Calculated properties

## BaMg₂Ge₂ in No. 139
LDA results
formation energy from the elements: -0.53 eV per atom

## La₃Y₂LuO₉ in No. 156, -1.5% biaxial strain in the (10-10) plane
r2SCAN results
remark: doubtful: the result may have an error that comes from the set-up or the analysis
maximum first-shell bond length around yttrium: 2.650 angstrom

## MoPt4 in I4/m, -1.2% biaxial strain in the (001) plane
MEAM (force field) results
atomic volume: 14.8 Å^3/atom

## InAl₄BN₆ in No. 8
HSE06 results
photon energy at which the absorption coefficient reaches 10 μm⁻¹: 4.791 eV
spectral reflectance at 589 nm: 13.66 %
index of refraction at 589 nm: 2.172
imaginary refractive index (589 nm): 0.000
index of refraction at 193 nm: 2.606
imaginary refractive index (193 nm): 0.620

## In4HgTe3 in P2/c
r2SCAN results
length of lattice vector a: 7.681 angstrom
unit-cell parameter b: 8.805 angstrom
lattice parameter c: 7.547 angstrom
density ρ: 7.181 g/cc
⟨dNN⟩: 3.075 angstrom
β angle of the conventional unit cell: 109.1 degrees

## SnZrV₂Se₈ in No. 10, at 1 GPa
OFR2 results
net magnetic moment μ: 0.18 μB/atom

## rock-salt titanium(III) nitride in No. 225
SevenNet-0 (machine-learned potential) results
remark: without LO-TO splitting
maximum zone-center phonon frequency (no LO-TO splitting): 491 cm⁻¹

## Ca4SbSe2Cl in I4/mmm
PBEsol results
theoretical electronic band gap: 1.11 eV

## Ag₃SF₂ in No. 71
r2SCAN results
theoretical electronic band gap: 0.00 eV

## C₄H₅NO₄Se in No. 2, on the lattice of C4H5NO4S
rVV10 results
theoretical electronic band gap: 2.39 eV

## CsY₅S₈ in No. 12, -3.6% biaxial strain in the (001) plane, other dimensions held
PBEsol results
E(ε) − E(0): 27.68 meV/atom
average in-plane stress (tensile positive): -4.917 GPa

## CoPtPdNi₅ in No. 123, +1% uniaxial strain along [110]
PBEsol results
average transverse strain: -0.345 %

## TlCdSbBr₆ in No. 149
PBEsol results
atomic volume: 34.8 Å^3/atom

## SiGeSb2Se6 in R-3, R-3 order with 100% unlike pairs
r2SCAN+rVV10 results
remark: doubtful: it includes the strain energy of another functional's geometry
formation energy from the elements: -0.33 eV per atom

## Mg₃S₂Te in No. 71
PBEsol results
G_Hill: 42.60 GPa
VRH Young's modulus: 104.9 GPa
Poisson's ratio νH in the Hill approximation: 0.232
longitudinal sound velocity vl (polycrystalline): 5.798 km s⁻¹
polycrystalline transverse sound velocity: 3.426 km s⁻¹

## uranium dibismuthide in No. 129
PBEsol results
remark: not the ground state
bulk elastic modulus: 72 GPa

## mercury(II) sulfide in No. 194
MS0 results
remark: doubtful: it relaxed to a cell whose proportions differ from the given one's by over 8%
atomic volume: 27.1 Å^3/atom
experiment: HgS (F-43m): volume 25.05 Å³/atom (diffraction)

## Hf₂FeIn in No. 123
HSE06 results
density of states within about 0.2 eV of the Fermi energy: 0.526 states/eV per atom
G_Hill: 61.89 GPa
VRH Young's modulus: 159.2 GPa
elastic stiffness coefficient c11: 277.0 GPa
elastic stiffness coefficient c12: 44.09 GPa
elastic stiffness coefficient c13: 73.63 GPa

## Nb3FeCu in Fmmm, -1.5% biaxial strain in the (001) plane
PET-MAD-S 1.6 (machine-learned potential) results
atomic volume: 15.8 Å^3/atom

## ZrTa₂Fe₃ in No. 123, spins alternating (100) planes
BEEF-vdW results
density of states within about 0.4 eV of the Fermi energy: 0.848 states/eV per atom
max. atomic spin moment ms: 1.118 μ_B
ΔE relative to the FM-initialized calculation: 8.28 meV per Fe atom

## CaAu5Si2 in Immm
LDA results
remark: doubtful: it includes the strain energy of another functional's geometry
formation energy from the elements: -0.36 eV per atom

## Sc₂CoNiZn₂ in No. 53
PBEsol results
formation energy from the elements: -0.39 eV per atom

## ZrMoCN in No. 160, at 3 GPa
PBEsol results
density of states within about 0.2 eV of the Fermi energy: 0.359 states/eV per atom
avg. Fermi velocity vF: 5.152 10⁵ m/s

## MgAg₂SiS₂Se₂ in No. 5
PBEsol results
remark: doubtful
static k value: 9.2

## Zr₃TiSb₄ in No. 164
HSE06 results
remark: doubtful: it includes the strain energy of another functional's geometry
formation energy from the elements: -0.72 eV per atom

## Ta₂Zn₂C in No. 166
r2SCAN+SOC results
formation energy from the elements: -0.27 eV per atom

## rubidium hexafluorotantalate(V) in No. 166
DD-r2SCANH results
photon energy at which the absorption coefficient reaches 10 μm⁻¹: 12.67 eV
spectral reflectance at 589 nm: 2.463 %
index of refraction at 589 nm: 1.372
imaginary refractive index (589 nm): 0.000
index of refraction at 193 nm: 1.413
imaginary refractive index (193 nm): 0.000

## Nb₂Sn₂S₇Se in No. 156
rVV10 results
lowest Γ-point phonon frequency excluding acoustic modes (imaginary reported as negative): 19.75 cm⁻¹

## PtAg₃Cu₄ in No. 25, +1% biaxial strain in the (100) plane
r2SCAN results
theoretical electronic band gap: 0.00 eV

## Fe₅Ga₂Al in No. 139, spins ferromagnetic
r2SCAN results
remark: doubtful: it relaxed to a cell whose proportions differ from the given one's by over 8%
net magnetic moment μ: 1.54 μB/atom

## Ba₂Sr₂SiGeS₈ in No. 6
HSE06 results
formation energy from the elements: -1.68 eV per atom

## CuAgHgSiS₄ in No. 82
LDA results
theoretical electronic band gap: 0.46 eV